[GW (G₀W₀@PBE)] GaAlN2 [P3m1], +2.25% biaxial strain in the (0001) plane, other dimensions held: computed Eg = 3.5 eV
[PBE0@PBE] Sr2ZnMoO6 [Fm-3m], at 7.5 GPa: computed Eg = 4.7 eV [measured: Sr2ZnMoO6 (I4/m) at ambient pressure: band gap 2.7 eV (powder, diffuse reflectance)]
[PBE] LiBr [Pm-3m]: computed Eg = 3.2 eV [measured: LiBr (Fm-3m): band gap 7.6 eV]
[r²SCAN] indium gallium aluminum arsenide (In4GaAlAs6) [Cm]: computed Eg = 0.5 eV